Computed values

Task: estimate the r2SCAN result for CuScS2 (space group R3m).
Answer: calculated density 3.87 g/cm^3 and E_coh 4.92 eV/atom

Q: What does r2SCAN give for Fe₂CaSrO₆ (space group R32, rhombohedral)?
A: The magnetization M is 0.78 μ_B/atom.

Q: What does r2SCAN give for Fe₃MnAs₂ (space group P4mm, tetragonal)?
A: The formation enthalpy is -0.15 eV/atom.

Task: estimate the r2SCAN+U+rVV10 result for rubidium tetrachloroferrate(III) (RbFeCl₄) (space group Cc, monoclinic).
Answer: maximum local magnetic moment 3.90 Bohr magnetons, magnetization 0.00 T and ferromagnetic stabilization energy relative to the lowest competing magnetic order -0.8 meV per magnetic atom

Q: What does PBEsol give for Li4CuCl5 (space group C2/m)?
A: The formation enthalpy is -1.55 eV/atom.

Experiment gives La2CuO4 (Cmce) an ordered moment of 0.6 μB (for Cu, neutron diffraction).
Task: estimate the r2SCAN result for lanthanum cuprate (La₂CuO₄) (space group P6/mmm, hexagonal).
Answer: maximum local magnetic moment 0.54 Bohr magnetons, magnetization 0.10 T, unsigned degree of spin polarisation at E_F 100 % and ferromagnetic stabilization energy relative to the lowest competing magnetic order 6 meV per magnetic atom

Q: What does r2SCAN give for Co₂LiP₂ (space group I4/mmm, tetragonal)?
A: The calculated density is 5.06 g/cm^3, the formation energy ΔE_cp relative to the most competing phases is -11 meV per atom, the E_coh is 4.18 eV/atom and the density of states at the Fermi energy is 0.43 per eV per atom.

Task: estimate the r2SCAN result for Ba2Co2Al2F3 (space group P4/nmm) (no spin).
Answer: volume per atom 18.1 A^3/atom

Q: What does r2SCAN+U give for CoCs₂F₅ (space group P4/mmm, tetragonal)?
A: The calculated density is 4.05 g/cm^3 and the formation energy ΔE_cp relative to the most competing phases is -19 meV per atom.

Task: estimate the PBEsol against the same mixture result for Hf₃GeO₈ (space group Pca2₁, orthorhombic) (compare: mixture).
Answer: energy above the competing phase assemblage at the GGA-PBEsol level 37 meV per atom

Task: estimate the r2SCAN result for InHfRu₂ (space group Fm3̄m, cubic).
Answer: volume per atom 16.5 A^3/atom

Q: What does r2SCAN give for Lu2NbO5(OH) (space group P21/c)?
A: The calculated bandgap energy is 2.94 eV.

Q: What does r2SCAN+rVV10 give for ZrCoSe₂I₂ (space group P3̄m1, trigonal)?
A: The maximum local magnetic moment is 2.47 Bohr magnetons, the magnetization is 0.00 T and the ferromagnetic stabilization energy relative to the lowest competing magnetic order is -16.9 meV per magnetic atom.

Q: What does r2SCAN give for Ni₂Mg₃H₁₂ (space group P4̄m2, tetragonal)?
A: The volume per atom is 7.4 A^3/atom.

Q: What does HSE06 give for strontium nickelate (SrNiO₃) (space group Pnma, orthorhombic)?
A: The calculated bandgap energy is 3.26 eV.

Task: estimate the r2SCAN result for FeKTe₂ (space group C2/c, monoclinic).
Answer: formation enthalpy -0.63 eV/atom

Q: What does DFT (HSE06) give for Mn2TiRuO6 (space group P1) (start: HSE06)?
A: The energy gap E_g of the HSE06 starting point for one-shot GW is 1.45 eV.

Task: estimate the HSE06 result for ThSnI6 (space group P-31c).
Answer: calculated bandgap energy 3.32 eV

Task: estimate the r2SCAN+U result for Ni₃Li₇O₁₀ (space group C2/m, monoclinic) (remark: the magnetic order is undecided).
Answer: magnetization M 0.05 μ_B/atom

Q: What does r2SCAN give for PtSrSi₃ (space group Cmmm, orthorhombic)?
A: The formation enthalpy is -0.58 eV/atom.

Q: What does r2SCAN+rVV10 give for Tl2InAlSe4 (space group I-42m)?
A: The magnetization M is 0.00 μ_B/atom.

Task: estimate the r2SCAN result for SrCs₆S₄ (space group P6₃mc, hexagonal).
Answer: magnetization M 0.00 μ_B/atom

Task: estimate the HSE06 result for AlBN₂ (space group P2₁/c, monoclinic).
Answer: calculated direct band gap 4.75 eV

Task: estimate the HSE06 result for cubic nitrogen dioxide.
Answer: calculated direct band gap 4.45 eV